formula & symmetry & case & theory & average volume per atom [Å³ per atom] & experimental value \\
\hline
Co2LaB2 & I4/mmm & +2% [001] uniaxial strain & PBEsol & 13 & - \\
zincblende indium monoantimonide & - & - & PET-OMAD-S (machine-learned potential) & 35 & volume = 33.85 Å³/atom (diffraction) \\
HgCdSe2 & P-4m2 & - & PBEsol & 29 & - \\
rutile-type rhodium(IV) oxide & - & ε_biax = -3% in the (110) plane & PET-MAD-S 1.6 (machine-learned potential) & 10 & - \\
ZrNb2C & P63/mmc & - & PBEsol & 16 & - \\
TiTaSi2 & P4/mmm & - & MACE-MPA-0 (machine-learned potential) & 15 & - \\
half-Heusler NbCoSb & F-43m & - & LDA & 17 & - \\
MoHfN & P3m1 & - & PBE & 14 & - \\